Calculated properties

Bi12In19IrO48 (R-3) by r²SCANh -> theoretical bandgap energy 2.44 eV
Pt2Ti7C6 (P-3m1) by r2SCAN meta-GGA -> bulk modulus B 236 GPa
VOF3 (Imm2) by r²SCAN+rVV10 -> volumetric mass density 3.38 g/cm³, E_compound − E_competing phases 19 meV/atom, E_coh per atom 4.96 eV/atom [experimental value: VOF3 (phase not stated): density 2.459 g/cm³ (293 K, pycnometry)]
CuAu-type PtNi by OFR2 -> enthalpy of formation -0.10 eV/atom [experimental value: Pt0.5Ni0.5 (alloy, Fm-3m): formation enthalpy -9.264 kJ/mol (298 K, solid solution, from solid Pt and Ni)]
MnGe2O6 (P4_2/mnm) by r²SCAN+U -> volumetric mass density 5.87 g/cm³, E_compound − E_competing phases 0 meV/atom
GaW3Si5 (C2) by r2SCAN meta-GGA -> net magnetic moment μ 0.00 Bohr magnetons per atom
PdBi2O4 (P4/ncc) by r²SCANh -> theoretical direct band gap 1.66 eV, volumetric mass density 8.81 g/cm³, E_compound − E_competing phases -20 meV/atom [experimental value: density 8.937 g/cm³ (tetragonal, Bi2CuO4 type, X-ray density, X-ray diffraction)]
RhPdAuIn2 (Cmmm), (511) surface by RPBE -> CO adsorption energy using the revised PBE functional of Hammer, Hansen and Nørskov -1.56 eV
marcasite-type RuN2 by r2SCAN meta-GGA -> net magnetic moment μ 0.00 Bohr magnetons per atom
K23TlC12N24 (Cm) by r2SCAN meta-GGA -> theoretical bandgap energy 3.62 eV
OsRuP (Pnma) by r2SCAN meta-GGA -> shear modulus μ 63 GPa, Young's modulus E 174 GPa
Ta6Li5Se12 (Pnnm) by r2SCAN meta-GGA -> volumetric mass density 7.96 g/cm³, E_compound − E_competing phases -4 meV/atom, E_coh per atom 4.88 eV/atom, electronic density of states at the Fermi level N(EF) 0.19 per eV per atom
Ag4GaTa3O12 (R-3) by r2SCAN meta-GGA -> shear modulus μ 83 GPa, Young's modulus E 219 GPa
GaBe2Hg2CuTe6 (P222_1) by r²SCAN+rVV10 -> cell volume per atom 27.4 Å^3/atom
Sc2CsS3 (P-3m1) by r²SCAN+rVV10 -> shear modulus μ 42 GPa, Young's modulus E 104 GPa
Al12Ga11Ge2As23 (P3m1) by the Wannier-Mott model (on r²SCAN's masses and permittivity) (remark: by the Wannier-Mott model) -> theoretical exciton binding energy included in the optical gap 0.01 eV
Mg4Sc4La6SrBaGe8H6 (P4mm) by r2SCAN meta-GGA -> bulk modulus B 57 GPa
NaO (R-3m) by r2SCAN meta-GGA -> volumetric mass density 2.54 g/cm³, E_compound − E_competing phases 389 meV/atom, E_coh per atom 2.77 eV/atom, electronic density of states at the Fermi level N(EF) 0.30 per eV per atom [experimental value: NaO (P-62m): density 2.55 g/cm³ (293 K)]
Cs2Ca2BiSb (P21/m) by r²SCAN+rVV10 -> bulk modulus B 23 GPa
Si3CO4 (C2/c) by r2SCAN meta-GGA -> shear modulus μ 48 GPa, Young's modulus E 116 GPa
GaZn3Mg8Se12 (Cm) by HSEsol -> theoretical SOC-corrected band gap 1.16 eV, E_compound − E_competing phases 75 meV/atom
Nd18K2Te21 (P-62m) by r²SCAN+rVV10 -> average surface energy γ_avg of the Wulff particle 0.52 J m⁻², proportion of the equilibrium particle surface occupied by the dominant facet type 52 %, flatness of the equilibrium crystal shape 2.27, equilibrium crystal shape (ECS) elongation 1, sphericity of the equilibrium crystal shape 0.81, E_form (5 nm NP) -1.516 eV/atom
wurtzite AgI by r2SCAN meta-GGA -> volumetric mass density 5.48 g/cm³, E_compound − E_competing phases -82 meV/atom, E_coh per atom 2.37 eV/atom [experimental value: density 5.683 g/cm³ (α, hexagonal, 293 K); AgI (phase not stated): cohesive energy 108.3 kcal/mol, or 2.348 eV per atom (experimental atomization energy per formula unit)]
Y3Ge4SiBr (Pmmn) by r²SCAN+rVV10 -> enthalpy of formation -0.89 eV/atom
(110)-oriented BeTe surface (P4_2/mnm) by r²SCAN+rVV10 -> E_surf 0.49 J m⁻²
(20-3)-oriented Ti5Bi2O13 surface (P-1) by r²SCAN+rVV10 -> ionisation energy 6.18 eV
Dy2Se2S (Immm) by r²SCAN+rVV10 -> volumetric mass density 6.29 g/cm³, E_compound − E_competing phases 40 meV/atom
KNbO3 (C2/c) by DFT (PBEsol) -> enthalpy of formation -2.55 eV/atom [experimental value: KNbO3 (orthorhombic perovskite, Amm2): formation enthalpy -1336 kJ/mol (powder, 298 K, oxide melt solution calorimetry with thermochemical cycle)]
rock-salt GeTe by rev-vdW-DF2 -> cell volume per atom 26.8 Å^3/atom [experimental value: volume 27.27 Å³/atom (diffraction)]
PdFe (P4/nmm), neutral missing iron atom, under iron-rich conditions by r2SCAN meta-GGA -> defect formation enthalpy ΔHf 1.39 eV
Zn12As7Te2 (Cm), (112) surface by r2SCAN meta-GGA -> E_surf 0.42 J m⁻²
Mo3Hg2I7Br (P-1) by r²SCAN+rVV10 -> equilibrium crystal shape (ECS) elongation 1.35, flatness of the equilibrium crystal shape 1.34, proportion of the equilibrium particle surface occupied by the dominant facet type 35 %, average surface energy γ_avg of the Wulff particle 0.16 J m⁻², E_form (5 nm NP) -0.375 eV/atom, sphericity of the equilibrium crystal shape 0.86